DFT results

With r2SCAN+rVV10, we obtain for Co4 Cu1 Sc5 (P4/mmm) a volume of 15.2 Å³/atom.
Calculations on SnPb3F12 (P4/mmm) with r2SCAN yield a hole mass (harmonic mean over directions) of 0.855 m_e and an energy of mixing from SnF3 and PbF3 in the Fm-3m structure of -121.3 meV/atom.
Calculations on Nb4 Ru1 V1 (P4/mmm) with SOGGA yield a density of states within about 0.4 eV of the Fermi level of 0.898 states/eV per atom.
With PBEsol, we obtain for alpha-TeO<sub>2</sub> (P4<sub>1</sub>2<sub>1</sub>2) a theoretical widest gap near the Fermi level of 2.865 eV and a theoretical gap between filled and empty levels of 2.865 eV. When it is measured, the optical gap is 3.69 eV (from a Tauc plot for an indirect gap, at room temperature, by diffuse reflectance, on a powder).
Calculations on In3Se4 (C2/m) with r2SCAN+SOC (remark: doubtful: it includes the strain energy of another functional's geometry) yield a formation energy of -0.61 eV/atom.
With LDA, we obtain for neutral Au<sub>Mg</sub> in Ag1 Au2 Mg2 (P4/mbm) (30-atom supercell, referenced to the pure elements) (remark: doubtful: it includes the strain energy of another functional's geometry) a formation energy of 1.17 eV.
Calculations on Co1 Fe8 (I4/mmm) with PBEsol+DMFT yield a largest lasting moment of a d shell in the paramagnet of 2.015 μB and a largest instantaneous moment of a d shell of 2.474 μB.
Calculations on Sn<sub>Al</sub> (next to 6 Al, 2 Cu and 4 Mo) in Al10 Cu1 Mo4 Ni1 (Pmmm) (on 1 of 20 sublattice sites) with SevenNet-0 (machine-learned potential) yield a substitution energy of 0.66 eV.